{"compound": "tantalum niobium oxide (TaNbO5)", "space_group": "P1, triclinic", "system": "P1-type order, 67% pairs of dissimilar atoms", "method": "MACE-MPA-0 (machine-learned potential)", "ΔE vs. Pm order [meV per atom]": -0.684}
{"compound": "Ga5SbP6", "space_group": "P3m1, trigonal", "method": "PET-OMat-S (machine-learned potential)", "lowest ω_opt(Γ) (< 0 if imaginary) [cm⁻¹]": 13.54}
{"compound": "pyrite-type copper disulphide", "system": "-3% [111] uniaxial strain", "experiment": "unstrained CuS2 (Pa-3): volume = 16.17 Å³/atom (diffraction)", "method": "r2SCAN", "average volume per atom [Å^3/atom]": 16}
{"compound": "Sc2Ge2Te5", "space_group": "P-3m1", "method": "rev-vdW-DF2", "average volume per atom [Å^3/atom]": 29}
{"compound": "Cd7S4Se3", "space_group": "R3m", "method": "PBEsol+D3(BJ)", "formation energy from the elements [eV/atom]": -0.6}
{"compound": "Pt-Ni-Cu-Al compound PtNiCu2Al4", "space_group": "Pmmm, orthorhombic", "method": "PBEsol", "lattice constant a [Å]": 3.013, "lattice parameter b [Å]": 5.840, "c lattice constant [Å]": 5.904, "density [g/cc]": 7.813, "mean nearest-neighbour (NN) spacing [Å]": 2.545}
{"compound": "potassium sodium nickel oxide (K3Na3NiO4)", "space_group": "P6_3mc, hexagonal", "method": "PBE+U", "lattice constant a [Å]": 8.405, "c lattice constant [Å]": 6.043}
{"compound": "barium calcium zirconium oxide (BaCaZr2O6)", "space_group": "Amm2, orthorhombic", "method": "PBEsol", "remark": "doubtful", "orientationally averaged effective hole mass (harmonic average) [mₑ]": 2.181}
{"compound": "lithium copper manganese oxide (LiCuMn2O4)", "space_group": "P-1, triclinic", "system": "-3.6% biaxial strain parallel to (001), zero out-of-plane strain", "method": "PET-OMat-S (machine-learned potential)", "energy relative to the unstrained structure [meV per atom]": 23.89, "avg. in-plane stress (+ = tension) [GPa]": -9.485}
{"compound": "CaY6Li", "space_group": "P-6m2", "method": "vdW-DF2", "elastic stiffness c33 [GPa]": 61.49, "elastic stiffness c44 [GPa]": 9.40}
{"compound": "potassium tantalum niobium oxide (K2TaNbO6)", "space_group": "P4/mmm, tetragonal", "method": "PBE", "average volume per atom [Å^3/atom]": 13}
{"compound": "In4PAs3", "space_group": "Pc, monoclinic", "method": "PET-MAD-S 1.6 (machine-learned potential)", "B0 [GPa]": 58}